DFT results

niobium diboride (NbB2) in #65 by DFT-PBE => unit-cell parameter a 3.109 angstrom, unit-cell parameter b 5.382 angstrom, cell parameter along the c axis 3.324 angstrom, mass density 6.838 g cm⁻³, mean nearest-neighbor separation 2.011 angstrom, average distance from Nb to its 12 nearest neighbors 2.446 angstrom; vs lab value: NbB2 (hexagonal, P6/mmm): density = 6.97 g/cm³
rock-salt SnS in Fm-3m by DFT-PBE => average volume per atom 25 Å³ per atom; vs lab value: volume = 24.39 Å³/atom (diffraction)
ordered Mg0.8Zn0.2O(100) slab in #12, 17.2 Å thick layer by DFT-PBEsol => ionization potential (IP) 4.3 eV
InScO3 in R3c, (11-20) surface, 10.9 Å film by DFT (LDA) (remark: doubtful: it includes the strain energy of another functional's geometry) => surface energy γ 1.6 J/m²
NiMnSeTe in #156 by PET-OMat-S (machine-learned potential) => arithmetic mean of the Voigt and Reuss shear moduli 18.40 GPa, Hill-averaged Young's modulus 51.13 GPa, elastic constant C11 101.5 GPa, elastic constant C12 61.58 GPa, elastic constant C13 64.53 GPa, elastic constant C33 113.0 GPa
Al5InAs6 in #1, tin-on-aluminum substitution (site 4 of 5), sublattice concentration 1/10 by DFT-PBE => theoretical widest DOS gap near the Fermi level EF 0.650 eV, theoretical energy gap between occupied and unoccupied states 0.000 eV
RuCo6 in C2/m, (001) surface, 5.5 Å film by DFT-PBEsol => mean nearest-neighbor separation 2.388 angstrom, height difference between the highest and lowest nuclei in the film 4.493 angstrom, minimum nearest-neighbour distance 2.378 angstrom
In2Li2SeS3 in #5, neutral missing selenium atom, calculated in a cell of 48 atoms by rev-vdW-DF2 => theoretical widest DOS gap near the Fermi level EF 2.069 eV, theoretical energy gap between occupied and unoccupied states 2.069 eV